PBEsol gives Ga₂AlPSe₃ (Cm) an effective mass of electrons of 0.13 m0. PBEsol predicts that Ge₃Si₃N₈ (R3) has an effective mass of electrons of 0.36 m0. rSCAN predicts that cubic perovskite strontium metasilicate (-0.5% isotropic strain within the (001) plane) has an effective mass of electrons of 0.34 m0. r2SCAN predicts that sodium trichloride (R-3m) has an effective mass of electrons of 0.69 m0. GLLB-SC gives 4H-gallium selenide (+1.5% shear, axes [1-100] and [11-20]) an effective mass of electrons of 0.14 m0. Experiment gives unstrained GaSe (phase not stated) an electron mass of 0.5 m_e (in the basal plane). HISS gives Mg2CdZnO4 (P3m1) (+1.2% biaxial strain in the (0001) plane) an effective mass of electrons of 0.41 m0. MGGAC predicts that AgScSe₂ (P3m1) has an effective mass of electrons of 0.87 m0. r2SCAN gives hexagonal La2O3 (P-3m1) (+4.5% shear strain between [1-100] and [0001]) (remark: doubtful) an effective mass of electrons of 1.35 m0. PBEsol gives In₄GaScN₆ (P3) (fixed In₄GaAlN₆ cell) an effective mass of electrons of 0.17 m0. PBEsol predicts that Mg2CdZnS4 (P1) has an effective mass of electrons of 0.19 m0. WC gives Li₂CaPbCl₆ (R3) an effective mass of electrons of 1.16 m0. non-SCC DFTB+LJ (tight binding) predicts that C4H12Si (Pnma) (at 4 GPa) (remark: doubtful) has an effective mass of electrons of 6.89 m0. PBEsol predicts that Cs₂FeSe₂ (Ibam) has an effective mass of electrons of 1.14 m0. mBJ predicts that Ba₄Al₆O₁₂S (I-43m) has an effective mass of electrons of 0.52 m0. PBEsol predicts that Sn₂Si₅C (I-4) (remark: doubtful: the gap is so narrow that the bands may be inverted) has an effective mass of electrons of 0.24 m0. HSE06 gives C₅H₁₂Cl₂N₂Pd (P2₁2₁2₁) an effective mass of electrons of 3.82 m0. r2SCAN predicts that PbZrP2O8 (C2/m) (remark: doubtful) has an effective mass of electrons of 1.91 m0. r2SCAN gives CuAu-ordered copper indium sulfide an effective mass of electrons of 0.08 m0. Measurements on CuInS2 (I-42d) find an electron mass of 0.16 m_e. WC predicts that MgSnC₂N₄ (R-3m) has an effective mass of electrons of 0.57 m0. r2SCAN predicts that nickel(II) oxide (R-3m) (under uniaxial strain of -0.75% in the [1-100] direction) (remark: doubtful) has an effective mass of electrons of 1.06 m0. TASK gives BaAl₂TiO₆ (P4/mmm) an effective mass of electrons of 1.26 m0. r2SCAN gives LaNbS₄ (I4₁/a) (remark: doubtful) an effective mass of electrons of 1.82 m0. r2SCAN predicts that Rb₄Te₃Se (Pm) has an effective mass of electrons of 0.95 m0. r2SCAN gives MgCd₂Zn₃Te₆ (Cm) (-2.25% isotropic strain within the (010) plane) an effective mass of electrons of 0.13 m0.